First-principles data

r2SCAN gives CdTl₂GeTe₄ (I4̄2m) a theoretical band gap of 0.70 eV.
r2SCAN predicts that Ti₂CdMgO₆ (R3) has a density of 4.97 g/cm³, an energy above competing phases of 10 meV/atom and a cohesive energy of 5.80 eV/atom.
r2SCAN predicts that the (121) surface of AlCr₄ (I4/m) has a surface energy of 2.40 J/m².
r2SCAN+rVV10 predicts that HgIn (R-3m) has an elongation of the equilibrium shape of 1.18, a flatness of the equilibrium shape of 1, a share of the equilibrium shape on its main form of face of 36 %, a mean surface energy of the equilibrium shape of 0.57 J/m², a formation energy of a 5 nm particle of 0.085 eV per atom and a sphericity of the equilibrium shape of 0.95.
r2SCAN+rVV10 predicts that the (211) surface of Na2SnBi (P4/mmm) has a surface energy of 0.42 J/m².
r2SCAN+rVV10 predicts that Cd₂Mg₂Te₃Se (C2) has a theoretical least direct gap of 1.96 eV.
an optimally tuned hybrid (PBE-based, with a spin-orbit correction) predicts that Zn₂CdMg₂Se₅ (I4̄m2) has a theoretical excess of the least direct gap over the band gap, by the optimally tuned hybrid of 0.00 eV.
vdW-DF3-opt2 predicts that CsRhP (P4/nmm) has a density of 4.86 g/cm³, an energy above competing phases of -8 meV/atom and a states at Fermi level of 0.59 per eV per atom.
In experiments on Eu (Im-3m), the volume is 48.86 Å³/atom (diffraction). r2SCAN+rVV10 gives Eu (Cmme) a volume of 41.7 Å³ per atom.
In experiments on SnNiZr (F-43m), the volume is 18.91 Å³/atom (diffraction). r2SCAN predicts that SnNiZr half-Heusler has a volume of 19.1 Å³ per atom.
r2SCAN gives Ni₁₂FeSi₃ (P4/mmm) a mean energy of a set of vacancies of 1.47 eV.
a fit to the RPA's screening (on r2SCAN's bands) predicts that CdMg₂O₃ (Immm) has an inverse range of the screening of 1.44 Å⁻¹.
HSE06 predicts that ZnCu₂SiTe₂Se₂ (C2) has a volume of 24.2 Å³ per atom.
r2SCAN predicts that HfZrC2 (P4/mmm) has an energy of formation of -1.04 eV per atom.
RPA, on RPBE's structures gives the (001) surface of Hf2Bi (I4/mmm) (sites: 1) (remark: relaxed again to a volume 8% larger than its try's) an adsorption energy of H in the RPA of 0.05 eV, an adsorption energy of Cl in the RPA of -2.02 eV and an adsorption energy of H less that of Cl in the RPA of 2.07 eV.
r2SCAN gives the (211) surface of cubic antiperovskite Sr₃AsN a surface energy of 0.78 J/m².
r2SCAN+rVV10 predicts that Cd₅Ag₅Li₂ (P3m1) has a density of 8.68 g/cm³, an energy above competing phases of 16 meV/atom, a cohesive energy of 2.28 eV/atom and a states at Fermi level of 0.27 per eV per atom.
r2SCAN gives La2MgNbO6 (P21/c) a volume of 12.8 Å³ per atom.
r2SCAN predicts that AlGa₂InO₆ (Pna2₁) has an energy of formation of -2.29 eV per atom.
r2SCAN predicts that a Cu interstitial defect in AuHf₄C₂N (R3̄m) has a binding energy of one added Cu atom of -0.84 eV, a volume that one added Cu atom takes up of 11.1 Å³ and a change of the cell's net moment with one Cu atom added of 0.00 μB.
r2SCAN+rVV10 predicts that Cd8Zn3IrTe12 (P1) has an energy of formation of -0.39 eV per atom.
r2SCAN gives Fe₂B₂O₅ (P1̄) an energy of formation of -1.99 eV per atom.
r2SCAN predicts that the (201) surface of Ti₃ScN₄ (Cmmm) has a work function of 2.50 eV.
r2SCAN gives a F interstitial defect in L12 Al₃Sc (Pm3̄m) a binding energy of one added F atom of 2.11 eV, a volume that one added F atom takes up of 13.7 Å³ and a change of the cell's net moment with one F atom added of 0.00 μB.
HSE06 predicts that MoV₃O₆ (R3) has a theoretical band gap of 1.75 eV.
RPBE predicts that the (201) surface of Mo2FeB2 (P4/mbm) has an adsorption energy of H by RPBE of -0.67 eV, an adsorption energy of OH by RPBE of -0.66 eV and an adsorption energy of H less that of OH by RPBE of -0.01 eV.
r2SCAN+D4 predicts that the (0001) surface of AlGeTe (R3̄m) has an ionization potential of 5.00 eV.
spin-polarised G₀W₀@r2SCAN gives SrNi4O8 (R-3m) (start: r²SCAN) a margin from the conduction edge up to the lowest empty d level by G0W0 from r2SCAN of 0.00 eV.
G₀W₀@r2SCAN predicts that LiZn2GaS4 (I-42m) has a theoretical band gap by G0W0 of 4.28 eV.
As measured, V3B2 (P4/mbm) has a density of 5.75 g/cm³ (tetragonal, theoretical (X-ray) density). LDA predicts that V₃B₂ (P4/mbm) has a density of 6.18 g/cm³, an energy above competing phases of -47 meV/atom and a states at Fermi level of 0.33 per eV per atom.
r2SCAN gives Ni₄Co₃ (I4/mmm) a largest atomic moment of 1.99 μB, a magnetisation of 1.30 T, a size of the spin polarisation at Fermi level of 68 % and a lead of parallel spins over the best other order of 43 meV per magnetic atom.
r2SCAN predicts that the (001) surface of MgB₂C₂ (Cmce) has a surface energy of 1.65 J/m².